First-principles data

Within vdW-DF-C09, CaPb2Br2Cl4 (Cm) is found to have a Hill-averaged shear modulus GH of 9.44 GPa, a VRH Young's modulus of 25.44 GPa, a largest normal-mode wavenumber at the simulation cell's Brillouin-zone center of 256.5 1/cm, a Poisson's ratio (Hill) of 0.347, an isotropic aggregate VP of 2.895 km/s and an aggregate shear-wave velocity VS of 1.401 km/s. cubic ZrAuCu4 (F-43m) (+0.8% biaxial strain in the (111) plane) was studied in EAM (force field), where its lowest ω_opt(Γ) (< 0 if imaginary) equals 73.73 1/cm. PbO2 (Pnnm) was studied in HSE06, where its ΔEf equals -0.75 eV per atom. As measured, PbO2 (P42/mnm) has a formation enthalpy of -276.65 kJ/mol, or -0.95576 eV/atom (298 K). tetragonal ZrTiPd (P4/nmm) was studied in r2SCAN-L, where its mean density of states in a window of roughly ±0.2 eV centred on EF equals 0.878 states/eV per atom. Within r2SCAN+SOC, trigonal Ag2LaAs2 (P-3m1) is found to have a ΔEf of -0.67 eV per atom. Within LDA, tetragonal Ta4Au (I4/m) is found to have a V/N of 17.2 Å³ per atom. Within GGA-PBEsol, tetragonal Sc2GaSi2 (P4/mbm) is found to have a ΔEf of -0.73 eV per atom. orthorhombic PdZn3 (Cmcm) was studied in PET-OMat-S (machine-learned potential), where its ΔEf equals -0.31 eV per atom. orthorhombic Ca2BiInS5 (Cmc2_1) was studied in r²SCAN, where its V/N equals 23.6 Å³ per atom. rhombohedral Sn3SeS5 (R3) (-2.25% uniaxial strain along [11-20]) was studied in GW (G0W0 from r2SCAN), where its computed energy gap equals 2.20 eV. Within LDA, Al4P3As (I-42m) (+2.4% uniaxial strain along [001], other dimensions held) is found to have a strain energy of 4.585 meV per atom and a uniaxial tensile stress (negative in compression) of 3.010 GPa. rhombohedral chromium(III) fluoride (CrF3) (R-3c) was studied in HISS, where its net magnetization equals 0.75 Bohr magnetons per atom. tetragonal HfTiZrPd (P4mm) was studied in GGA-PBEsol, where its V/N equals 18.4 Å³ per atom. orthorhombic GaInNAs (Pmn2_1) (-1% biaxial strain in the (001) plane) was studied in r²SCAN, where its unit-cell edge length a equals 3.741 Å, its lattice parameter b equals 7.398 Å, its lattice parameter c equals 5.369 Å, its ρ equals 6.113 g/cc, its average nearest-neighbor distance ⟨dNN⟩ equals 2.117 Å and its shortest center-to-vertex distance in the Ga coordination polyhedron equals 1.936 Å. tetragonal YCo2P2 (I4/mmm) (-2.4% biaxial strain in the (100) plane, other dimensions held) was studied in PBEsol+DMFT, where its largest long-lived d-shell local moment in the paramagnetic state equals 0.337 μ_B, its maximum equal-time d-shell moment equals 1.367 μ_B and its mass enhancement m*/m equals 1.607. trigonal Hf3S3Se2Te (P3m1) (+1.5% biaxial strain in the (0001) plane) was studied in rVV10, where its mean density of states in a window of roughly ±0.2 eV centred on EF equals 0.198 states/eV per atom, its strain energy equals 4.352 meV per atom and its average in-plane stress (tensile positive) equals 1.886 GPa. trigonal Sn2GeS5Se (P3m1) was studied in CAM-B3LYP, where its computed smallest direct gap equals 3.772 eV. RbBrF2 (P63/mmc) was studied in HSE06, where its computed smallest direct gap equals 4.627 eV. Within GGA-PBEsol, orthorhombic iron rhodium (FeRh) (Pmma) (remark: not the ground state) is found to have a mean density of states in a window of roughly ±0.2 eV centred on EF of 1.588 states/eV per atom, a spin polarization ratio near the Fermi energy of 37.98 % and a maximum site-projected spin moment of 1.827 μ_B. In the lab, FeRh (Pm-3m) shows an ordered moment of 3.3 μB (for Fe, in the antiferromagnetic phase, by neutron diffraction). tetragonal PbAl2S4 (I422) was studied in r²SCAN (remark: without LO-TO splitting), where its ω_max(Γ) equals 511 1/cm. Sr2ScSbO6 (Fm-3m) was studied in GGA-PBEsol, where its bulk modulus equals 156 GPa. pyrite-type PtBi2 (Pa-3) was studied in HSE06, where its V/N equals 25.4 Å³ per atom. In the lab, PtBi2 (Pa-3) shows a volume of 25.09 Å³/atom (diffraction). rhombohedral Cd3PbSeTe3 (R3m) was studied in r²SCAN, where its ΔEf equals -0.51 eV per atom. Within HSE06, tetragonal SrCuBiF (P4/nmm) (remark: without LO-TO splitting) is found to have an ω_max(Γ) of 290 1/cm. hexagonal MgAu2Al (P6_3/mmc) was studied in r²SCAN, where its unit-cell edge length a equals 4.366 Å, its lattice parameter c equals 8.652 Å, its ρ equals 10.35 g/cc and its average nearest-neighbor distance ⟨dNN⟩ equals 2.695 Å. tetragonal ordered Mg0.25Cd0.25Hg0.5Te (P-42m) was studied in r²SCAN, where its lowest ω_opt(Γ) (< 0 if imaginary) equals 14.61 1/cm, its average lattice thermal conductivity at 300 K equals 1.050 W m⁻¹ K⁻¹, its κ_lat ⊥ c at 300 K equals 1.139 W m⁻¹ K⁻¹ and its lattice thermal conductivity (κxx + κyy + κzz)/3 at 300 K with one isotope per element equals 1.053 W m⁻¹ K⁻¹. hexagonal LiBa2AgAs2 (P-6m2) was studied in vdW-DF-cx (remark: without LO-TO splitting), where its ω_max(Γ) equals 343 1/cm. Within LDA, BaCaMo2O8 (I-4) (remark: doubtful) is found to have an effective mass of electrons of 2.04 m₀. rhombohedral silicon phosphide (SiP) (R3m) (+3% uniaxial strain along [1-100]) was studied in HSE06+D3(BJ), where its computed smallest direct gap equals 2.188 eV. As measured, unstrained SiP (Cmc21) has a band gap of 1.71 eV. tetragonal AlGe2Sb (I-42d) was studied in LDA (remark: without LO-TO splitting), where its ω_max(Γ) equals 371 1/cm. Within SCAN, tetragonal SnSi2 (I4_1/amd) is found to have a V/N of 24.4 Å³ per atom. Within HSE06, cubic ScMn5 (F-43m) (remark: not the ground state; doubtful; without LO-TO splitting) is found to have an ω_max(Γ) of 257 1/cm.